Fe₃Ir₁₂Mo (space group No. 123) was studied in DFT-PBEsol (remark: not the ground state), where its unit cell dimension a equals 3.799 Å and its unit-cell parameter c equals 15.17 Å.
Rhenium at the niobium position in wolframite-type NbO₄Sc (12.5% Re) was studied in DFT-HSE06, where its unit cell dimension a equals 4.798 Å, its b equals 5.666 Å, its unit-cell parameter c equals 5.100 Å, its doped-site bond distance d_avg, averaged over the 6 nearest neighbours equals 1.965 Å and its ΔV/V (per-atom volumes) equals -0.053 %.
Cadmium at the indium position in Co₃InY₃ (space group No. 63) (1 in 6) was studied in DFT-r2SCAN, where its unit cell dimension a equals 4.312 Å, its b equals 10.09 Å, its unit-cell parameter c equals 13.05 Å, its doped-site bond distance d_avg, averaged over the 4 nearest neighbours equals 2.746 Å and its ΔV/V (per-atom volumes) equals -0.251 %.
Al substituting for Sn in orthorhombic SrSnO3 (space group Pnma) (1 in 8) was studied in DFT-r2SCAN, where its unit cell dimension a equals 5.681 Å, its b equals 8.036 Å, its unit-cell parameter c equals 5.696 Å, its doped-site bond distance d_avg, averaged over the 6 nearest neighbours equals 1.948 Å and its ΔV/V (per-atom volumes) equals -1.916 %.
N₆Sc₅Y (space group No. 10) was studied in DFT-PBEsol, where its unit cell dimension a equals 5.565 Å, its b equals 3.212 Å, its unit-cell parameter c equals 7.864 Å, its mass per unit volume equals 4.699 g cm⁻³, its mean NN distance equals 2.240 Å and its lattice parameter β (conventional cell) equals 90.02 deg.
Within r2SCAN+D3(BJ), β-O₂Se is found to have a unit cell dimension a of 5.088 Å, a b of 4.497 Å and a unit-cell parameter c of 7.425 Å.
Bismuth at the hafnium position in HfTe (space group No. 129) (1 in 16) was studied in r2SCAN+D3(BJ), where its unit cell dimension a equals 3.720 Å, its unit-cell parameter c equals 7.361 Å, its doped-site bond distance d_avg, averaged over the 9 nearest neighbours equals 3.155 Å and its ΔV/V (per-atom volumes) equals 3.375 %.
Within DFT-r2SCAN, Ga₅RuY (space group No. 123) is found to have a unit cell dimension a of 4.283 Å and a unit-cell parameter c of 6.872 Å.
Within DFT-r2SCAN, arsenic at the nitrogen position (site 1 of 5) in Ga₈N₅P₃ (space group No. 156) (1 in 15) is found to have a unit cell dimension a of 3.467 Å, a unit-cell parameter c of 22.73 Å, a doped-site bond distance d_avg, averaged over the 4 nearest neighbours of 2.385 Å and a ΔV/V (per-atom volumes) of 2.854 %.
Within r2SCAN+D3(BJ), tungsten at the tantalum position (site 1 of 2) in 4Hc-Se₂Ta (1 in 12) is found to have a unit cell dimension a of 3.436 Å, a unit-cell parameter c of 25.64 Å, a doped-site bond distance d_avg, averaged over the 6 nearest neighbours of 2.552 Å and a ΔV/V (per-atom volumes) of -0.649 %.
Within DFT-r2SCAN, Sr2Cu2ZnO2S2 (space group I4/mmm) is found to have a unit cell dimension a of 3.990 Å and a unit-cell parameter c of 17.77 Å. As measured, it has a = 4.008, c = 17.72 Å (powder X-ray diffraction).
Zn substituting for Ga (site 1 of 3) in Sr2Au3Ga4Sb (space group C222) (1 in 12) was studied in DFT-r2SCAN, where its unit cell dimension a equals 6.342 Å, its b equals 6.404 Å, its unit-cell parameter c equals 10.97 Å, its doped-site bond distance d_avg, averaged over the 4 nearest neighbours equals 2.633 Å and its ΔV/V (per-atom volumes) equals -0.080 %.
Within DFT-r2SCAN, titanium at the vanadium position in CoTa₂V₃ (space group No. 166) (1 in 12) is found to have a unit cell dimension a of 4.948 Å, a unit-cell parameter c of 12.22 Å, a doped-site bond distance d_avg, averaged over the 6 nearest neighbours of 2.521 Å and a ΔV/V (per-atom volumes) of 0.904 %.
Within DFT-r2SCAN, Lu substituting for Ti in TiCoSi (space group P31m) (1 in 9) is found to have a unit cell dimension a of 6.010 Å, a unit-cell parameter c of 3.734 Å, a doped-site bond distance d_avg, averaged over the 15 nearest neighbours of 2.873 Å and a ΔV/V (per-atom volumes) of 2.329 %.
Within DFT-r2SCAN, Ga₂YZn₂ (space group No. 139) is found to have a unit cell dimension a of 4.074 Å, a unit-cell parameter c of 10.79 Å, a mass per unit volume of 6.660 g cm⁻³, a mean NN distance of 2.585 Å and a minimum nearest-neighbour distance of 2.366 Å.
Within DFT-r2SCAN, N substituting for P in InGa3P2As2 (space group P-4m2) (1 in 8) is found to have a unit cell dimension a of 3.961 Å, a unit-cell parameter c of 11.23 Å, a doped-site bond distance d_avg, averaged over the 4 nearest neighbours of 2.074 Å and a ΔV/V (per-atom volumes) of -3.222 %.
Within DFT-r2SCAN, sodium at the zirconium position in Fe₃VZr₂ (space group No. 166) (1 in 8) (remark: doubtful) is found to have a unit cell dimension a of 5.104 Å, a unit-cell parameter c of 12.26 Å, a doped-site bond distance d_avg, averaged over the 16 nearest neighbours of 3.009 Å and a ΔV/V (per-atom volumes) of 0.039 %.
Within DFT-r2SCAN, As₂BaNiV (space group No. 119) is found to have a unit cell dimension a of 4.016 Å, a unit-cell parameter c of 13.17 Å, a mass per unit volume of 6.202 g cm⁻³, a mean NN distance of 2.624 Å and an average bond length from As to its 4 closest atoms of 2.420 Å.
Within DFT-r2SCAN, Sn8GeSi7 (space group P-4) is found to have a unit cell dimension a of 6.018 Å and a unit-cell parameter c of 11.99 Å.
Mg₃Pb₄Se₇ (space group No. 12) was studied in DFT-r2SCAN, where its unit cell dimension a equals 18.08 Å, its b equals 4.173 Å and its unit-cell parameter c equals 10.43 Å.
Within DFT-r2SCAN, In4P2AsSb (space group Pmm2) is found to have a unit cell dimension a of 4.325 Å, a b of 17.37 Å and a unit-cell parameter c of 6.092 Å.
Within DFT-r2SCAN, Bi substituting for Sn (site 3 of 3) in Ni5Sn7 (space group I4mm) (1 in 21) is found to have a unit cell dimension a of 8.364 Å, a unit-cell parameter c of 6.297 Å, a doped-site bond distance d_avg, averaged over the 5 nearest neighbours of 2.772 Å and a ΔV/V (per-atom volumes) of 1.070 %.
Within DFT-r2SCAN, BeMgO₄Zn₂ (space group No. 121) is found to have a unit cell dimension a of 4.389 Å and a unit-cell parameter c of 8.613 Å.
BaCaZnIn (space group F-43m) was studied in DFT-r2SCAN, where its unit cell dimension a equals 7.983 Å.